| compound | space group | case | method | result | experiment |
|---|---|---|---|---|---|
| Sc4Si3GeO14 | R-3m | - | PBEsol | calculated minimum direct band gap 3.772 eV | - |
| SrAlGeH | P3m1 | +2% biaxial strain in the (10-10) plane | r2SCAN | calculated minimum direct band gap 1.430 eV | - |
| Ni2ZrSnO6 | R3 | spins alternating (0001) planes | r2SCAN | calculated minimum direct band gap 2.728 eV | - |
| C2H8Cl2N4O2Zn | P-1 | - | DD-RSH-CAM | calculated minimum direct band gap 8.982 eV | - |
| RhBiSe | P2_13 | at 1.5 GPa | HSE06 | calculated minimum direct band gap 1.076 eV; median energy of optical excitations 2.868 eV | - |
| Ge3Si3N8 | R3 | - | GW (G0W0 from r²SCAN) | calculated minimum direct band gap 5.112 eV | - |
| C18H10Cl2O2S2 | P-1 | at 2 GPa | HSE06+D3 | calculated minimum direct band gap 1.954 eV | C18H10Cl2O2S2 (P-1) at ambient pressure: optical gap = 2.08 eV (295 K, optical spectroscopy) |
| CdHgSeTe | R3m | - | PBE0 | calculated minimum direct band gap 0.761 eV | - |
| Mo3Se2Te4 | P-6m2 | - | HSE12 | calculated minimum direct band gap 0.765 eV | - |
| CaMg2As2O8 | R-3 | - | revM06 | calculated minimum direct band gap 7.670 eV | - |
| AgGa2S3Br | Cm | on the lattice of AgGa2S3I | PBEsol | calculated minimum direct band gap 1.054 eV | - |
| C4H16Cl6N2Pt | Immm | -2.4% uniaxial strain along [100] | r²SCAN+rVV10 | calculated minimum direct band gap 2.374 eV | - |
| Ta2MoO8 | Cmm2 | at 15 GPa | HSE06@PBE | calculated minimum direct band gap 3.414 eV | - |
| PbHfN2O8 | P-3 | - | WC | calculated minimum direct band gap 4.037 eV | - |
| LaLuV2O8 | I-4m2 | -0.8% biaxial strain in the (100) plane | r2SCAN | calculated minimum direct band gap 3.371 eV | - |
| CaGeBr6 | Fm-3m | on the lattice of SrGeBr6 | HSE06 | calculated minimum direct band gap 0.885 eV | - |